First-principles data

PBE+D3 gives Mn₂Al₃Si₃O₁₁(OH)₃ (space group P2₁/m, No. 11) (remark: D3 may have made this false) a bulk modulus of 137 GPa. OFR2 gives CeRh₃ (space group Pm3̄m, No. 221) a net moment of 0.00 μB per atom. r2SCANh gives Ruddlesden-Popper Sr₂TiO₄ (remark: of the electrons alone, at long wavelengths) a refractive index of 2.07 and a birefringence of 0.0381. vdW-DF2 predicts that EuCd₂P₂ (space group P3̄m1, No. 164) has a net moment of 1.39 μB per atom. In experiments on it, the saturation moment per atom is 1.38 μB (trigonal CaAl2Si2-type, 1.8 K, magnetometry). optB88-vdW predicts that tetragonal WSi₂ has a lattice constant a of 3.243 Å and a lattice constant c of 7.882 Å. Experiment gives it a = 3.211, c = 7.829 Å (C11, tetragonal). DFT-PBEsol predicts that alpha-MoSi₂ has an isotropic shear modulus of 190 GPa, an isotropic Young's modulus of 444 GPa, an isotropic Poisson's ratio of 0.165, an elastic constant C11 of 416 GPa, an elastic constant C12 of 123 GPa and an elastic constant C13 of 96.6 GPa. Experimentally, it has a shear modulus of 166.5 GPa (tetragonal, about 96% dense, 6.041 g/cc), a Young's modulus of 407 GPa, a Poisson's ratio of 0.15 (single crystal, ultrasonic pulse echo at room temperature), a C11 of 417 GPa, a C12 of 115 GPa (C11b, single crystal, 0 K values) and a C13 of 83.8 GPa. DFT (r2SCAN) gives ErCl₃ (space group C2/m, No. 12) a lattice constant a of 6.818 Å, a lattice constant b of 11.778 Å and a lattice constant c of 6.573 Å. PBE+D3 gives rock salt BaS a lattice constant a of 6.360 Å. In experiments on it, a = 6.35 Å (rock salt, 298 K). r2SCAN+D4 gives LaIn₃ (space group Pm3̄m, No. 221) an energy of formation of -0.59 eV per atom. In the lab, it shows a formation enthalpy of -209 kJ/mol (AuCu3 type, 298 K, calorimetry). revTPSS predicts that CdSiP₂ (space group I4̄2d, No. 122) has an energy of formation of -0.17 eV per atom. As measured, it has a formation enthalpy of -108.8 kJ/mol, or -0.2819 eV/atom. r2SCANh predicts that fluorite-type SrCl₂ (space group Fm3̄m, No. 225) has a TO phonon at Γ of 140 cm⁻¹. Experiment gives SrCl2 (Fm-3m) a zone-centre TO phonon of 141 cm⁻¹ (fluorite, single crystal, infrared). revPBE gives Sr(N₃)₂ (space group Fddd, No. 70) an electronic permittivity of 2.76. revPBE+D3 gives Ni₂HfGa (space group Fm3̄m, No. 225) a net moment of 0.00 μB per atom. optB86b-vdW gives Ni₂B (space group I4/mcm, No. 140) an energy of formation of -0.29 eV per atom. As measured, it has a formation enthalpy of -63.8 kJ/mol (tetragonal, 298 K). PBE+D3 predicts that chalcopyrite ZnSnP₂ (space group I4̄2d, No. 122) (remark: of the electrons alone, at long wavelengths) has a refractive index of 3.48 and a birefringence of 0.00187. HSE06+D3 predicts that rhombohedral Bi has a Debye temperature of 161 K. Experimentally, it has a Debye temperature of 120 K (moderate-temperature value). rev-vdW-DF2 gives SrMgF₄ (space group P2₁, No. 4) a volume of 13.4 Å³ per atom. As measured, it has a volume of 13.31 Å³/atom (298 K, diffraction). revPBE gives RbClO₃ (space group R3m, No. 160) (remark: it relaxed far from the starting structure) a lattice constant a of 6.142 Å and a lattice constant c of 10.680 Å. Experimentally, it has a = 6.089, c = 8.174 Å. BEEF-vdW gives half-Heusler LiCdP (space group F-43m) a volume of 19.4 Å³ per atom. r2SCANh predicts that hexagonal YInO₃ (space group P6₃cm, No. 185) has an energy of formation of -2.87 eV per atom. revPBE+D3 gives AlB2-type UB₂ a volume of 10.6 Å³ per atom. When UB2 (P6/mmm) is measured, the volume is 11.28 Å³/atom (diffraction). rVV10 gives zinc blende AlN (remark: without LO-TO splitting) a top optical phonon of 631 cm⁻¹. When AlN (F-43m) is measured, the highest zone-centre phonon is 646 cm⁻¹ (film, infrared spectroscopic ellipsometry). vdW-DF3-opt2 gives cubic perovskite CaTiO₃ a calculated least direct gap of 2.35 eV. In experiments on CaTiO3 (orthorhombic perovskite, Pnma), the smallest direct gap is 3.5 eV (Gamma-Gamma, approximate). DFT-PBE predicts that TlPbI₃ (space group Cmcm, No. 63) has a volume of 43.6 Å³ per atom. When it is measured, the volume is 40.81 Å³/atom (diffraction).